Simulation summary

Experimentally, ZrO2 (tetragonal, P42/nmc) has a smallest direct gap of 5.87 eV (film, nanostructure, 5 nm layers in Al2O3 nanolaminate, Al2O3 absorption subtracted, optical transmission and reflection). Within HSE06@PBE, a (100)-oriented surface of tetragonal zirconium oxide (ZrO2) (P42/nmc) (9.0 Å thick film) is found to have a calculated smallest direct gap of 4.995 eV.

In experiments on ZnS (P63mc), the band gap is 3.91 eV (2H, 2 K, gap at Gamma). Within HSE06 hybrid DFT, hexagonal zinc(II) sulfide is found to have a calculated smallest direct gap of 3.744 eV.

As measured, bulk PdSeS (alloy, Pbca) has a band gap of 0.65 eV. A (100)-oriented surface of orthorhombic PdSeS (Pca21) (11.5 Å thick film) was studied in HSE06 hybrid DFT, where its calculated smallest direct gap equals 0.975 eV.

Experiment gives bulk CuInSe2 (chalcopyrite, I-42d) a band gap of 1.01 eV (300 K). Within HSE06+D3(BJ)-ATM, the (110) surface of chalcopyrite CuInSe2 (I-42d) (8.3 Å film) is found to have a calculated smallest direct gap of 1.448 eV.

monoclinic ordered Si0.5Ge0.5O2 (P21) was studied in TPSS, where its calculated smallest direct gap equals 4.590 eV.

Measurements on GeSe (Pnma) find a smallest direct gap of 1.52 eV (nanostructure, 4 layers, diffuse reflectance). A 2D sheet of orthorhombic germanium(II) selenide (layer count 2) was studied in HSE06@PBE, where its calculated smallest direct gap equals 1.405 eV.

A (11-20)-oriented surface of rhombohedral KInS2 (potassium indium sulfide) (R-3m) (3.9 Å thick film) was studied in HSE06@PBE, where its calculated smallest direct gap equals 3.746 eV.

The (100) surface of PbGeSSe (Pmn21) (10.2 Å film) was studied in DFT-LDA, where its calculated smallest direct gap equals 0.727 eV.